r²SCAN predicts that orthorhombic C₂Ge₆Si₇Ta in Imm2 (remark: without LO-TO splitting) has an ω_max(Γ) of 626 cm-1.

r²SCAN predicts that CsCuF5 in C2/m (on the lattice of CsAgF5) (remark: without LO-TO splitting) has an ω_max(Γ) of 667 cm-1.

GGA-PBEsol gives Nb2TaMo3 in Cmm2 (remark: without LO-TO splitting) an ω_max(Γ) of 258 cm-1.

GGA-PBEsol predicts that A-type O₃Y₂ in P3̄m1 (+2.25% uniaxial strain parallel to [11̄00]) (remark: without LO-TO splitting) has an ω_max(Γ) of 508 cm-1. In experiments on unstrained O3Y2 (Ia-3), the highest zone-centre phonon is 592 cm⁻¹ (powder, Raman).